rocksalt LiBr, at 15 GPa / GW (G₀W₀@PBE) / calculated minimum vertical band gap: 8.167 eV [experimental value: LiBr (rock salt, Fm-3m) at ambient pressure: band gap 7.6 eV (mostly low-temperature values)]
wurtzite BN, at 6 GPa / PBEsol (remark: without LO-TO splitting) / top zone-centre optical mode: 1128 cm-1 [experimental value: BN (hexagonal, AA' stacking, P63/mmc) at ambient pressure: highest zone-centre phonon 1367 cm⁻¹ (infrared spectroscopy)]
wurtzite ZnSe (P63mc) / PBEsol (remark: without LO-TO splitting) / top zone-centre optical mode: 215 cm-1 [experimental value: ZnSe (zincblende, F-43m): highest zone-centre phonon 207 cm⁻¹ (Raman scattering)]
TaNb2N3 (P-6m2) / PBEsol / lattice constant a: 2.931 Å / unit cell dimension c: 8.588 Å / ρ_calc: 10.62 g cm⁻³ / average nearest-neighbor distance: 2.213 Å